According to HSE06, MgZnGe in No. 194 has an atomic volume of 19.0 Å3/atom.

At the PET-OMAD-S (machine-learned potential) level, Ag₂Ta₂Se₅S in No. 8 shows an atomic volume of 20.1 Å3/atom.

According to PBEsol, UCo₄Sn in No. 216 has an atomic volume of 13.4 Å3/atom.

At the SevenNet-l3i5 (machine-learned potential) level, VCo₅Ga₆ in No. 71 shows an atomic volume of 12.3 Å3/atom.

According to r2SCAN, MgCdTe₂ in No. 26 has an atomic volume of 34.5 Å3/atom.

According to GFN1-xTB (tight binding), zinc-blende GaN in F-43m (-0.8% uniaxial strain along [110]) has an atomic volume of 12.9 Å3/atom. Experiment gives unstrained GaN (P63mc) a volume of 11.52 Å³/atom (diffraction).

According to PET-OMAD-S (machine-learned potential), KHgBr₃ in No. 221 has an atomic volume of 33.2 Å3/atom.

According to PET-OMat-S (machine-learned potential), Ag₂SnPbTe₄ in No. 42 has an atomic volume of 37.4 Å3/atom.

According to PBEsol, Mn2Cu3 in I4/mmm (remark: not the ground state) has an atomic volume of 12.3 Å3/atom.

At the PBEsol level, Pt₅Ni₄ in No. 12 shows an atomic volume of 13.1 Å3/atom.

According to PBEsol, La₂CoCuGe₂ in No. 187 has an atomic volume of 20.8 Å3/atom.

According to MACE-MPA-0 (machine-learned potential), In₆GaBi in No. 123 (ε_biax = -3% in the (100) plane) has an atomic volume of 27.0 Å3/atom.